Computed values

## C16H28N2S2Zn (space group #5)
DFT (r2SCAN) results
electron band mass: 3.27 m₀

## PtCu6Ga (space group #187)
PET-OMat-S (machine-learned potential) results
cell volume per atom: 12.8 Å3/atom

## AlNi (space group #12), -1.5% isotropic strain within the (001) plane
MEAM (force field) results
remark: doubtful: it relaxed to a cell whose proportions differ from the given one's by over 8%
total energy per atom referenced to zero strain: 5.120 meV/atom
mean in-plane stress (negative in compression): -4.304 GPa

## C10H16N2O2 (space group #2), at p = 1.5 GPa
evGW@r2SCAN results
calculated minimum vertical band gap: 5.876 eV

## Rb2Al2PbSn (space group #99), [110]–[001] shear strain: +4.5%
hybrid DFT (HSE06) results
calculated band-gap energy: 0.00 eV

## KLiNb2S6 (space group #146)
DFT (LDA) results
m_h* (harmonic average over directions): 0.607 m₀

## alpha-AgGaO2 (space group #166)
MS2 results
cell volume per atom: 11.9 Å3/atom
experiment: AgGaO2 (Pna21): volume 13.59 Å³/atom (293 K, diffraction)

## Gd3Pb7 (space group Cmmm)
MACE-MPA-0 (machine-learned potential) results
cell volume per atom: 29.5 Å3/atom

## B19 TiAu (space group #51)
DFT-PBEsol results
magnetization M: 0.26 μB per atom

## C9H5N (space group #2), at p = 3 GPa
PBEsol+D3 results
remark: doubtful
electron band mass: 3.20 m₀

## rutile VO2 (space group P42/mnm), +2.25% shear strain between [110] and [001]
HSE12s results
remark: doubtful: the cells may be in different spin or electronic states, so their differences needn't come from the stated change
largest on-site spin moment: 0.910 Bohr magnetons

## Cs2KAgF6 (space group #225)
DFT-PBEsol results
remark: doubtful: the average over energy may be far from the value at the Fermi level itself, and can even change the other way
electronic density of states near the Fermi level (within about 0.2 eV): 1.028 states/eV per atom

## LaInHgS3 (space group #63), +1% axial strain in the [100] direction
DFT (r2SCAN) results
electron band mass: 0.57 m₀

## CdB2O4 (space group #87), -3.6% axial strain in the [001] direction
hybrid DFT (HSE06) results
cell volume per atom: 10.2 Å3/atom

## Sr5B3O9F (space group #8)
DFT (r2SCAN) results
remark: doubtful
m_h* (harmonic average over directions): 3.212 m₀

## Zr3V3Ir2 (space group #25)
r2SCAN+SOC results
electronic density of states near the Fermi level (within about 0.2 eV): 0.935 states/eV per atom

## CS2 (space group #62)
DFT (LDA) results
m_h* (harmonic average over directions): 2.238 m₀

## In2AlP3 (space group #44), keeping the In2AlAs3 lattice
DFT (r2SCAN) results
average nearest-neighbour interatomic distance: 2.512 angstrom
average nearest-neighbor distance at the 4-coordinate P site: 2.582 angstrom

## RhInCu2 (space group #25)
WC results
cell volume per atom: 14.3 Å3/atom

## Sr2ScTaO6 (space group #123), keeping the Ba2ScTaO6 lattice
mBJ results
calculated minimum vertical band gap: 2.880 eV

## MgVPO6 (space group #8)
hybrid DFT (HSE06) results
enthalpy of formation: -2.45 eV per atom

## In4AlAs3Sb2 (space group Imm2)
r2SCAN50 results
cell volume per atom: 28.7 Å3/atom

## GaAlPAs (space group #25)
GFN1-xTB (tight binding) results
cell volume per atom: 22.2 Å3/atom

## CrP2Se6 (space group #146), +1.5% isotropic strain within the (0001) plane
rev-vdW-DF2 results
electronic density of states near the Fermi level (within about 0.2 eV): 0.482 states/eV per atom
spin polarization around the Fermi energy: 93.69 %
largest on-site spin moment: 2.429 Bohr magnetons
total energy per atom referenced to zero strain: 2.546 meV/atom
mean in-plane stress (negative in compression): 1.107 GPa